Simulation summary

WCo2Pt (space group I-4m2) / EAM (force field) (remark: without LO-TO splitting) / highest phonon wavenumber at q = 0 (without LO–TO splitting) 242 1/cm
trigonal SrCaNi3 (space group P3m1, trigonal) / PET-OMat-S (machine-learned potential) (remark: without LO-TO splitting) / highest phonon wavenumber at q = 0 (without LO–TO splitting) 269 1/cm
hexagonal YSc2Al6 (space group P6/mmm, hexagonal) / PET-OMat-S (machine-learned potential) (remark: without LO-TO splitting) / highest phonon wavenumber at q = 0 (without LO–TO splitting) 399 1/cm
In3Ga2PSb4 (space group R3m) / MACE-MPA-0 (machine-learned potential) (remark: without LO-TO splitting) / highest phonon wavenumber at q = 0 (without LO–TO splitting) 293 1/cm
RbAlO2 (space group I-42d) / DFT (PBEsol) (remark: without LO-TO splitting) / highest phonon wavenumber at q = 0 (without LO–TO splitting) 857 1/cm
tetragonal MnNi2Ga3 (space group P4/mmm, tetragonal) / DFT (PBEsol) (remark: without LO-TO splitting) / highest phonon wavenumber at q = 0 (without LO–TO splitting) 261 1/cm
orthorhombic SrCo2GeN (space group Cmcm, orthorhombic) / PET-OMat-S (machine-learned potential) (remark: without LO-TO splitting) / highest phonon wavenumber at q = 0 (without LO–TO splitting) 826 1/cm
monoclinic GeSbSe (space group C2/m, monoclinic) / MACE-MPA-0+D3(BJ) (machine-learned potential) (remark: without LO-TO splitting) / highest phonon wavenumber at q = 0 (without LO–TO splitting) 247 1/cm
trigonal Ca2PbBr6 (space group P-31m, trigonal) / PET-OMat-S+D3(BJ) (machine-learned potential) (remark: without LO-TO splitting) / highest phonon wavenumber at q = 0 (without LO–TO splitting) 204 1/cm
tetragonal ordered Sr2.5Ca0.5Zn2 (space group P4/mmm, tetragonal) / PET-OMAD-S (machine-learned potential) (remark: without LO-TO splitting) / highest phonon wavenumber at q = 0 (without LO–TO splitting) 129 1/cm
Pd8AuIn2 (space group Immm) / PET-OMat-S (machine-learned potential) (remark: without LO-TO splitting) / highest phonon wavenumber at q = 0 (without LO–TO splitting) 197 1/cm
TaNb4 (space group I4/m) / DFT (PBEsol) (remark: without LO-TO splitting) / highest phonon wavenumber at q = 0 (without LO–TO splitting) 188 1/cm
orthorhombic ordered InAs0.8Sb0.2 (space group Imm2, orthorhombic) / PET-OMAD-S (machine-learned potential) (remark: without LO-TO splitting) / highest phonon wavenumber at q = 0 (without LO–TO splitting) 217 1/cm
monoclinic Pd8AgZn2 (space group C2/m, monoclinic) / DFT (PBEsol) (remark: without LO-TO splitting) / highest phonon wavenumber at q = 0 (without LO–TO splitting) 220 1/cm
hexagonal SrRu2O6 (space group P63/mcm, hexagonal) / DFT (PBEsol) (remark: without LO-TO splitting) / highest phonon wavenumber at q = 0 (without LO–TO splitting) 647 1/cm [observed: SrRu2O6 (layered hexagonal, Ru honeycomb, P-31m): highest zone-centre phonon 632.5 cm⁻¹ (powder, 300 K, polarized Raman)]
CuGaSn (space group R-3m) / PET-OMAD-S (machine-learned potential) (remark: without LO-TO splitting) / highest phonon wavenumber at q = 0 (without LO–TO splitting) 183 1/cm
tetragonal MgZn2Se3 (space group I-4m2, tetragonal) / PET-OMat-S (machine-learned potential) (remark: without LO-TO splitting) / highest phonon wavenumber at q = 0 (without LO–TO splitting) 311 1/cm
monoclinic LaIn3Bi2 (space group C2/c, monoclinic) / PET-OMat-S (machine-learned potential) (remark: without LO-TO splitting) / highest phonon wavenumber at q = 0 (without LO–TO splitting) 125 1/cm
orthorhombic Ni5GeAs2 (space group Immm, orthorhombic) / DFT (PBEsol) (remark: without LO-TO splitting) / highest phonon wavenumber at q = 0 (without LO–TO splitting) 308 1/cm
tetragonal ordered In0.2Al0.8P0.2Sb0.8 (space group I-4, tetragonal) / PET-OMAD-S (machine-learned potential) (remark: without LO-TO splitting) / highest phonon wavenumber at q = 0 (without LO–TO splitting) 383 1/cm
tetragonal Ba2Ag (space group I4/mmm, tetragonal) / MACE-MPA-0 (machine-learned potential) (remark: without LO-TO splitting) / highest phonon wavenumber at q = 0 (without LO–TO splitting) 76 1/cm
Y5ZrN6 (space group C2/m) / SevenNet-0 (machine-learned potential) (remark: without LO-TO splitting) / highest phonon wavenumber at q = 0 (without LO–TO splitting) 458 1/cm
rhombohedral Rh4Ni (space group R-3m, rhombohedral) / DFT (PBEsol) (remark: without LO-TO splitting) / highest phonon wavenumber at q = 0 (without LO–TO splitting) 272 1/cm
rhombohedral LaAg8Te6 (space group R-3, rhombohedral) / DFT (PBEsol) (remark: without LO-TO splitting) / highest phonon wavenumber at q = 0 (without LO–TO splitting) 161 1/cm